Computed values

Calculations on tetragonal HgMn6Se7 (space group I-4m2, No. 119) with r2SCAN meta-GGA yield a V/N of 26.4 Å³ per atom. In experiments on NbTe2 (C2/m), the volume is 26.20 Å³/atom (diffraction). Calculations on hexagonal NbTe2 (space group P-6m2, No. 187) with HSE06+D3(BJ) yield a V/N of 24.0 Å³ per atom.